{"compound": "tetragonal GeO2", "system": "(001)-plane biaxial strain: +2.25%, cell clamped out of plane", "method": "DFT (PBE)", "remark": "doubtful", "static relative permittivity": 19.6, "measured": "unstrained GeO2 (P42/mnm): static permittivity 14.5 (single crystal, in the basal plane, infrared reflectance)"}